Calculated properties

At the G0W0 with spin-orbit coupling level, Ni5Sb5Ta3 (space group #5) shows a calculated band gap of 0.73 eV.
At the r2SCANh level, O48SnTi16Zn15 (space group #146) shows a calculated band gap of 1.75 eV.
According to DFT-HSE06, trirutile MgO6Sb2 has a calculated band gap of 3.27 eV. When it is measured, the optical gap is 4.05 eV (the middle of three measurements from 3.86 to 4.3 eV, at an unstated temperature).
According to DFT-HSE06, O32Sb2Sn23Sr7 (space group #1) (non-spin-polarized) has a calculated band gap of 1.13 eV.
According to DFT-HSE06, Cd11HLi18S39SbSn9 (space group #1) has a calculated band gap of 2.76 eV.
According to DFT-HSE06, AgCuSe (space group #12) has a calculated band gap of 1.08 eV.
According to GW (G0W0 from r2SCAN), LaO4Ta (space group #15) (start: r²SCAN) has a calculated band gap of 6.20 eV.
At the GW (G0W0 from r2SCAN) level, SnTe20Zn19 (space group #82) (start: r²SCAN) shows a calculated band gap of 1.60 eV.